[vdW-DF-C09] InAl4P4N [R3m] (remark: doubtful: it includes the strain energy of another functional's geometry): ΔH_f = -0.49 eV atom⁻¹
[r2SCAN] CdSnAsSb [I212121]: ΔH_f = -0.12 eV atom⁻¹
[PBEsol] Ge3Se5O [P1] (remark: doubtful): mean clamped-ion dielectric constant = 10.21, long-wavelength index of refraction (isotropic average) = 3.195
[LDA] zinc-blende aluminium antimonide, +0.75% [110]/[001] shear strain (remark: without LO-TO splitting): highest Γ-point phonon frequency = 317 cm⁻¹; vs observed: unstrained AlSb (F-43m): highest zone-centre phonon 319 cm⁻¹ (infrared reststrahlen reflectivity)
[r2SCAN+rVV10] ZrAu4 [I4/m]: density of states N(E) averaged over approximately E_F ± 0.4 eV = 0.401 states/eV per atom
[PET-OMAD-S (machine-learned potential)] HfInN2 [P4/mmm]: transverse sound velocity v_t of the polycrystalline aggregate = 2.879 km/s, θ_D from the mean sound velocity = 416.6 K
[HSE06] BaCd3S4 [P4/mmm], pressure: 2 GPa: calculated electronic band gap = 0.87 eV
[r2SCAN] MgVN2 [R-3m]: lattice parameter a = 2.903 Å, unit-cell edge length c = 14.96 Å, volumetric mass density = 4.711 g/cm³, average distance from each atom to its closest neighbor = 2.062 Å